DFT results

Within WC, PbCsF3 (Pm-3m, no. 221) (on the lattice of CsCaF3) is found to have a theoretical band gap of 1.53 eV.
Measurements on AlSb (F-43m) find a density of 4.23 g/cm³ (zincblende) and a = 6.136 Å (zincblende, 298 K). Within PBEsol, zinc-blende AlSb is found to have a volumetric mass density of 4.233 g/cc, an average nearest-neighbour interatomic distance of 2.666 Å, a lattice parameter along the a axis of 6.157 Å and an average distance from the Sb site to its 4 nearest neighbors of 2.666 Å.
Within PBEsol, ordered Si0.375Ge0.625 (Pmm2, no. 25) is found to have a volume per atom of 21.6 Å³ per atom.
Measurements on TiOF2 (cubic, Pm-3m) at ambient pressure find a density of 3.09 g/cm³ (X-ray diffraction). Within LDA, TiOF2 (P4/mmm, no. 123) (at 3 GPa) is found to have a lattice parameter along the a axis of 3.828 Å, a lattice parameter c of 3.629 Å, a volumetric mass density of 3.181 g/cc, an average nearest-neighbour interatomic distance of 1.864 Å, a smallest first-neighbour distance of oxygen of 1.814 Å and a largest O–ligand distance in the first coordination shell of 1.814 Å.
In the lab, Mg0.5Zn0.5O (alloy, P63mc) shows a band gap of 4.5 eV (film). Within GW (G₀W₀@PBE), ordered Mg0.5Zn0.5O (P3m1, no. 156) (+1.2% biaxial strain in the (0001) plane) is found to have a theoretical minimum direct band gap of 3.324 eV.
Within SevenNet-l3i5 (machine-learned potential), SnCSi6 (P-42m, no. 111) (+0.75% uniaxial strain along [001]) is found to have a strain-induced change in total energy of 0.214 meV per atom and a uniaxial stress (tension positive) of 0.486 GPa.
Within MACE-MPA-0 (machine-learned potential), Ni2PdRuGe4 (Pm, no. 6) (remark: without LO-TO splitting) is found to have a maximum zone-center phonon frequency (no LO-TO splitting) of 254 cm-1.
Cd3PAs (Cmme, no. 67) was studied in PBEsol, where its electronic density of states near the Fermi level (within about 0.2 eV) equals 0.213 states/eV per atom.
Al2FeCrGe2 (P-4m2, no. 115) was studied in PBEsol, where its electronic density of states near the Fermi level (within about 0.2 eV) equals 0.443 states/eV per atom, its spin polarisation near the Fermi level equals -26.25 % and its maximum atom-resolved spin moment equals 1.805 Bohr magnetons.
Ga2CoTe4 (P-42m, no. 111) was studied in PET-OMat-S (machine-learned potential), where its volume per atom equals 30.7 Å³ per atom.
Within mBJ, Na2H4NiSe2O10 (P-1) is found to have a maximum atom-resolved spin moment of 1.841 Bohr magnetons.
HfZr2O6 (C2) (+2.4% uniaxial strain along [100]) was studied in r2SCAN+rVV10, where its theoretical minimum direct band gap equals 4.973 eV.
Within PBE, ordered Ge0.5Sn0.5S0.5Se0.5 (P4/mmm, no. 123) is found to have a ΔEf of -0.28 eV atom⁻¹.
Within PET-OMat-S (machine-learned potential), Au4PbGeP4 (Amm2) is found to have a lowest optical phonon frequency at Γ (imaginary shown as negative) of -26.54 cm-1.
GaAlSb2 (P3m1) (-1.5% biaxial strain in the (10-10) plane) was studied in PBEsol, where its lattice parameter c equals 20.91 Å, its volumetric mass density equals 4.996 g/cc, its average nearest-neighbour interatomic distance equals 2.629 Å, its smallest first-neighbour distance of gallium equals 2.617 Å, its largest Ga–ligand distance in the first coordination shell equals 2.650 Å and its strain perpendicular to the (10-10) plane equals 1.014 %.
In experiments on TiO2 (P42/mnm), the formation enthalpy is -945 kJ/mol (rutile, 298 K). rutile TiO2 (P4_2/mnm, no. 136) was studied in AM05 (remark: doubtful: it includes the strain energy of another functional's geometry), where its ΔEf equals -3.03 eV atom⁻¹.